AlGaO3 (space group No. 10) by SCAN0 -> calculated minimum direct band gap 5.198 eV; vs expt.: AlGaO3 (alloy, R-3c): band gap = 6.45 eV (film, XPS energy-loss onset)
SbI3Cl8 (space group No. 2) by HSE06@PBE -> calculated minimum direct band gap 2.130 eV
C10H8Br2Cl2N2Pd (space group P-1) by r²SCAN+rVV10 -> calculated minimum direct band gap 2.565 eV
H4Hg2N2BrCl (space group Pmm2), +2.4% biaxial strain in the (001) plane by hybrid DFT (HSE06) -> calculated minimum direct band gap 3.567 eV, directional harmonic mean hole mass ⟨1/mh*⟩⁻¹ 0.897 m₀, E_strained − E_unstrained 3.071 meV per atom, mean biaxial stress (tension positive) 1.173 GPa
CaSbAsO6 (space group P312) by DD-RSH-CAM -> calculated minimum direct band gap 7.040 eV
CdAg2STe (space group No. 156) by DFT (r2SCAN) (remark: doubtful: the gap is so narrow that the bands may be crossed or inverted) -> calculated minimum direct band gap 0.098 eV
Li4SiGeS6 (space group No. 1) by evGW0@r²SCAN -> calculated minimum direct band gap 5.041 eV
C2H6Cd (space group No. 14) by HSE06+D3 -> calculated minimum direct band gap 4.984 eV
AlInZn3Se6 (space group No. 146), (0001) biaxial strain, ε = +3% by hybrid DFT (HSE06) -> calculated minimum direct band gap 2.139 eV, median ħω of optical transitions 6.347 eV, E_strained − E_unstrained 11.26 meV per atom, mean biaxial stress (tension positive) 2.395 GPa
Zn2CdSe3 (space group Cmc21) by MS-B86bl -> calculated minimum direct band gap 1.329 eV
Pt4Hf2Mg2SbAs3 (space group No. 5), biaxially strained by -2.4% in the (001) plane, cell otherwise fixed by hybrid DFT (HSE06) (remark: doubtful: the gap is so narrow that the bands may be crossed or inverted) -> calculated minimum direct band gap 0.119 eV
Al4Ga4P5As3 (space group No. 25), external pressure of 2 GPa by DFT-PBEsol -> calculated minimum direct band gap 1.348 eV
Na3Rb2Br5 (space group No. 12), uniaxial strain ∥ [001]: -0.5% by hybrid DFT (HSE06) -> calculated minimum direct band gap 5.162 eV
GaCuSO (space group R3m) by SOGGA11-X -> calculated minimum direct band gap 3.159 eV
BiSbO2Se (space group No. 65) by mBJ -> calculated minimum direct band gap 1.412 eV
PbZnTe2 (space group P3m1), on the lattice of HgZnTe2 by hybrid DFT (HSE06) -> calculated minimum direct band gap 1.206 eV